DFT results

compound	symmetry	case	theory	remark	result	observed
white tin (Sn)	-	+2.4% equibiaxial strain in (001), other strain components zero	WC	-	lowest optical phonon at the zone centre (negative if imaginary) 45.86 cm⁻¹	-
ScInN2	P-4m2	+2% biaxial strain in the (001) plane	PBEsol	-	elastic constant C33 138.5 GPa; elastic constant C44 63.36 GPa; energy relative to the unstrained cell 4.171 meV/atom; mean in-plane stress, positive in tension 2.260 GPa; Poisson's ratio (Hill average) 0.352; longitudinal speed of sound in a polycrystal 6.045 km/s	-
cubic Rb2Se	-	+1.5% equibiaxial strain in (001)	MS2	-	calculated band gap 2.20 eV	-
epsilon-FeSi	-	-	r2SCAN+rVV10	-	volume 10.6 Å³/atom	-
BeSO4	I-4, #82	-	GLLB-SC	doubtful	hole mass (harmonic mean over directions) 4.977 m_e	-
TiCu2Al	Fm-3m	-	PET-OMAD-S (machine-learned potential)	without LO-TO splitting	highest zone-center phonon 282 cm-1	-
ordered Mg0.5Cd0.5Se	P3m1, #156	-	PET-MAD-S 1.6 (machine-learned potential)	-	mean lattice thermal conductivity at 300 K 8.640 W/(m K); lattice thermal conductivity across the c axis at 300 K 9.113 W/(m K); lattice thermal conductivity along the c axis at 300 K 7.693 W/(m K); mean lattice thermal conductivity at 300 K with a single isotope of each element 9.017 W/(m K)	-
hexagonal WC	P-6m2	-	PBEsol	-	lattice constant a 2.898 Å; lattice constant c 2.827 Å; density 15.81 g/cm³; mean distance to the nearest neighbour 2.191 Å; shortest distance from W to its first shell of neighbours 2.191 Å; longest distance from W to its first shell of neighbours 2.191 Å	a = 2.903, c = 2.837 Å, density = 15.6 g/cm³ (298 K)
ordered Ta0.75Nb0.25C	P4/mmm, #123	-	PBEsol	-	elastic constant C33 780.9 GPa; elastic constant C44 174.2 GPa; Poisson's ratio (Hill average) 0.237; longitudinal speed of sound in a polycrystal 6.958 km/s; transverse speed of sound in a polycrystal 4.083 km/s; elastic Debye temperature 606.7 K	-
B2 AuLu	-	-1.5% equibiaxial strain in (001)	PBEsol	doubtful	energy relative to the unstrained cell 5.030 meV/atom	-
Al3BN2P2	P-4m2, #115	ε_[001] = +2.4%, uniaxial	PBEsol	-	bulk modulus 146 GPa	-
rock-salt CaS	Fm-3m, #225	-	PBEsol	-	volume 22.3 Å³/atom	volume = 23.03 Å³/atom (diffraction)
Ti2W3	I4/mmm, #139	-	SevenNet-0 (machine-learned potential)	-	volume 16.0 Å³/atom	-
ordered Na0.75Li0.25H	Pm-3m, #221	-	PBE	-	mean electronic relative permittivity 3.281; long-wavelength refractive index (mean over directions) 1.811; birefringence (extraordinary less ordinary index) 0.000	-
LaBi2O4Cl	P4/mmm	-	revTPSS	-	volume 17.7 Å³/atom	-
VZrC2	R3m, #160	cell parameters taken from ZrSiC2	PBE	-	calculated band gap 0.00 eV	-
CaZn2Sb2	P-3m1	-	PET-OMat-S (machine-learned potential)	-	formation energy -0.44 eV/atom	-
NiH	Fm-3m	-	PBE	-	formation energy -0.03 eV/atom	formation enthalpy = -4.4 kJ/mol
AlGa2P2N	I-4m2, #119	-	LDA	-	hole mass (harmonic mean over directions) 0.258 m_e	-
ordered Ta0.5Nb0.5C	P-6m2, #187	-	r²SCAN	-	lattice constant a 3.696 Å; lattice constant c 4.427 Å; density 9.441 g/cm³; mean distance to the nearest neighbour 2.134 Å	-
tetragonal LaC2	-	+2% equibiaxial strain in (001)	PBEsol	-	calculated band gap 0.00 eV	unstrained LaC2 (I4/mmm): band gap = 0 eV (a metal, no gap)
Mg3SrO4	Pm-3m, #221	-	PBEsol	-	volume 11.9 Å³/atom	-
zinc-blende GaP	F-43m	on the lattice of AlP	PBE	-	electron effective mass 0.19 m_e	GaP (F-43m): electron mass = 0.25 m_e (n-type, cyclotron mass, B along [100], pulsed-field cyclotron resonance)
purple plague (AuAl2)	Fm-3m	-	WC	-	density of states within about 0.2 eV of the Fermi level 0.301 states/eV per atom; mean Fermi velocity 11.06 10⁵ m/s	-
InPd2Au	P-3m1, #164	-	LAK	doubtful	density of states within about 0.2 eV of the Fermi level 0.364 states/eV per atom; mean Fermi velocity 7.390 10⁵ m/s	-
fluorite-type LaH2	Fm-3m, #225	+2% equibiaxial strain in (001)	r²SCAN	without LO-TO splitting	highest zone-center phonon 945 cm-1	-
Bi2O2Se	I4/mmm, #139	-	PBEsol	-	lowest optical phonon at the zone centre (negative if imaginary) 54.76 cm⁻¹; mean lattice thermal conductivity at 300 K 2.484 W/(m K); lattice thermal conductivity across the c axis at 300 K 3.022 W/(m K); lattice thermal conductivity along the c axis at 300 K 1.407 W/(m K); mean lattice thermal conductivity at 300 K with a single isotope of each element 2.498 W/(m K)	thermal conductivity = 1 W/(m K) (polycrystal, 295 K, measured total), thermal conductivity = 1.74 W/(m K) (single crystal, in the basal plane, 300 K, frequency-domain thermoreflectance), thermal conductivity = 0.92 W/(m K) (single crystal, along c, 300 K, frequency-domain thermoreflectance)
fluorite CaF2	-	+1% equibiaxial strain in (111)	GLLB-SC	-	hole mass (harmonic mean over directions) 1.000 m_e	-
NbTa2CN2	P3m1, #156	-	PBEsol	-	lowest optical phonon at the zone centre (negative if imaginary) 118.7 cm⁻¹; resistivity from phonons at 300 K (in the basal plane) 13.37 μΩ cm; resistivity from phonons at 300 K (along c) 109.0 μΩ cm; electron-phonon coupling constant λ 0.268; electrons' mean free path at 300 K 7.429 nm	-
CsCl-type RuTi	-	P = 4.5 GPa	PBE	-	volume 14.3 Å³/atom	RuTi (Pm-3m) at ambient pressure: volume = 14.42 Å³/atom (diffraction)
ordered LiI0.75Cl0.25	Pm-3m, #221	-	PET-OMAD-S (machine-learned potential)	-	volume 23.7 Å³/atom	-
T2-Al2MgC2	-	ε_[11-20] = +1%, uniaxial	PBEsol+D3(BJ)	doubtful	hole mass (harmonic mean over directions) 0.604 m_e	-